Crystal & Symmetry & System & Theory & Remark & Result & experiment \\
\hline
GaAl₂N₃ & Immm & (010) in-plane biaxial strain of +1.5%, no out-of-plane cell relaxation & GW (G0W0@r²SCAN) & - & theoretical E_gap 4.12 eV & GaAl2N3 (alloy, P63mc): band gap 4.87 eV (film, optical transmittance and reflectance) \\
LaYAuGe & Amm2 & - & HSE & - & atomic volume 26.0 Å^3/atom & - \\
MgGa₂Se₃Te & P1 & - & vdW-DF2 & - & formation enthalpy -0.79 eV per atom & - \\
aluminium niobate (AlNbO₄) & I4̄m2 & (001) biaxial strain, ε = +2% & M08-HX & - & theoretical E_gap 6.18 eV & - \\
Li₂Be₂PAs & P6̄m2 & - & GGA-PBEsol & - & θ_D from the mean sound velocity 537.7 K & - \\
CdHg₅S₂Se₄ & P1 & (001) in-plane biaxial strain of +1%, no out-of-plane cell relaxation & HSE & - & theoretical E_gap 0.21 eV & - \\
CdHg₅Te₆ & P3m1 & +1.6% [0001] uniaxial strain & Stillinger-Weber (force field) & - & atomic volume 34.0 Å^3/atom & - \\
Al₅P₃Sb₂ & I4̄m2 & - & PET-OMat-S (machine-learned potential) & - & formation enthalpy -0.38 eV per atom & - \\
TaZrMo₂P₄ & Amm2 & - & BEEF-vdW & - & theoretical E_gap 0.00 eV & - \\
ZrMn₂O₆ & P3̄1m & at 2.5 GPa & HSE & not the ground state & largest atomic spin magnetic moment 2.699 μ_B & - \\
Ta₂Sn₂S₇Se & P3m1 & -1.5% [112̄0] uniaxial strain & HSE06+D3(BJ) & - & density of states within about 0.4 eV of the Fermi energy 0.230 states/eV per atom; strain energy per atom 2.046 meV per atom; axial stress under uniaxial loading (tensile positive) -2.315 GPa & - \\
CuAl & P6/mmm & - & r²SCAN & - & lowest optical-branch frequency at the BZ center (negative for an imaginary mode) 79.89 1/cm & - \\